DFT results

Q: What does revPBE give for an ultrathin sheet of WMoS4 (tungsten molybdenum sulfide) (uniaxially strained by +1.6% along a shortest lattice vector)?
A: The theoretical lowest direct band-gap energy E_dir is 1.589 eV.

Task: estimate the HSEsol result for BaSrZr2O6 (R3m).
Answer: theoretical lowest direct band-gap energy E_dir 4.794 eV

Task: estimate the HSEsol result for ScNbO4 (P-4m2).
Answer: theoretical lowest direct band-gap energy E_dir 3.428 eV
When ScNbO4 (monoclinic wolframite-type, P2/c) is measured, the band gap is 4.8 eV (powder, UV-vis diffuse reflectance).

Q: What does HSE06 give for YInGa2O6 (P-3m1) (on the lattice of ScInGa2O6)?
A: The theoretical lowest direct band-gap energy E_dir is 4.301 eV.

Task: estimate the HSE06@PBE result for SnO (tin oxide) (No. 31).
Answer: theoretical lowest direct band-gap energy E_dir 2.774 eV
In the lab, SnO (P4/nmm) shows a smallest direct gap of 2.5 eV.

Task: estimate the AM05 result for YScInN3 (yttrium scandium indium nitride) (No. 156).
Answer: theoretical lowest direct band-gap energy E_dir 1.979 eV

Task: estimate the HSE06@PBE result for BeCl2 (beryllium chloride) (No. 164) (+1.6% strain along [1-100], no Poisson relaxation).
Answer: theoretical lowest direct band-gap energy E_dir 7.650 eV

Q: What does LDA give for LaYAl2O6 (lanthanum yttrium aluminum oxide) (No. 121) (under uniaxial strain of +1% in the [001] direction)?
A: The theoretical lowest direct band-gap energy E_dir is 3.521 eV.

Task: estimate the HSE06 result for InSb-I.
Answer: theoretical lowest direct band-gap energy E_dir 0.207 eV
When InSb (F-43m) is measured, the band gap is 0.17 eV (sphalerite, 300 K, direct).

Task: estimate the HSEsol result for MgZnTe2 (magnesium zinc telluride) (No. 31).
Answer: theoretical lowest direct band-gap energy E_dir 2.338 eV

Q: What does HSE06 give for ScAlO3 (scandium aluminum oxide) (No. 161)?
A: The theoretical lowest direct band-gap energy E_dir is 6.757 eV.

Q: What does r²SCAN0 give for AlBN3Sc (No. 156) (in the unit cell of GaAlBN3)?
A: The theoretical lowest direct band-gap energy E_dir is 5.295 eV.